Simulation summary

- Bi2CS (Cm): GGA-PBEsol calculated band-gap energy 0.0 eV
- LiInO2 (P4/mmm), started as P4/mmm: HSEsol (remark: doubtful: so small a gap may close between the k-points) calculated band-gap energy 0.0 eV; vs lab value: LiInO2 (I41/amd): optical gap = 4.0 eV (from a Tauc plot, at an unstated temperature, by diffuse reflectance, on a powder)
- GdRu2Ge2 (I4/mmm), +1% biaxial strain in the (001) plane: GGA-PBEsol calculated band-gap energy 0.0 eV
- α-Si3N4 (P31c): HSE06@PBE calculated band-gap energy 6.1 eV; vs lab value: optical gap = 5.6 eV (powder, diffuse reflectance edge)
- Ba2ZrTiO6 (Fm-3m), -3.6% uniaxial strain along [001], other dimensions held: GGA-PBE calculated band-gap energy 2.3 eV; vs lab value: unstrained Ba2ZrTiO6 (alloy, Pm-3m): band gap = 3.3 eV (diffuse reflectance)
- Ge2SSe (P4/mmm): GGA-PBEsol calculated band-gap energy 0.0 eV; vs lab value: Ge2SSe (alloy, Pnma): band gap = 1.38 eV (polarised absorption and photoreflectance)
- MnCu5 (P2/m): GGA-PBE calculated band-gap energy 0.0 eV
- LiPt4Au2Cd (Pmmm): GGA-PBE calculated band-gap energy 0.0 eV
- rock-salt PbTe: GW (G₀W₀@PBE) calculated band-gap energy 1.1 eV; vs lab value: band gap = 0.32 eV (direct)
- Sn4SSeTe6 (Pm), on the lattice of Mo4SSeTe6: HSEsol calculated band-gap energy 0.0 eV
- CoZnO3 (R-3), -1% uniaxial strain along [0001]: GGA-PBEsol calculated band-gap energy 0.0 eV
- CsSnF3 (Pm-3m): HSE calculated band-gap energy 2.2 eV
- 2H-WSSe: HSE06@PBE calculated band-gap energy 1.2 eV; vs lab value: WSSe (P3m1): optical gap = 1.89 eV (film, 1 layer, 4 K, reflectance contrast and photoluminescence)
- TaNbO5 (P2_1/m): HSE06@PBE calculated band-gap energy 4.0 eV
- HfZrO4 (R-3m): SCAN calculated band-gap energy 4.0 eV
- Al3V3N8 (Pm): GGA-PBEsol calculated band-gap energy 0.8 eV